[PBE+D4] SrAg4AsSb (space group R3m), -0.8% uniaxial strain along [0001]: density of states within about 0.2 eV of the Fermi level = 0.141 states/eV per atom, energy relative to the unstrained cell = 0.285 meV/atom, uniaxial stress, positive in tension = -0.578 GPa
[PBE+U] BaMnSb2 (space group I4/mmm), at 0.5 GPa: largest spin moment on one atom = 4.358 μB; vs measured: BaMnSb2 (I4/mmm): ordered moment = 3.95 μB (for Mn, at 4 K, by neutron diffraction, on a single crystal)
[rev-vdW-DF2] NbTa2C3 (space group P-3m1) (remark: doubtful: it includes the strain energy of another functional's geometry): formation energy = -0.68 eV per atom
[r²SCAN] Pd6GeSi2 (space group P-62m), +0.5% uniaxial strain along [11-20]: volume = 14.5 Å³ per atom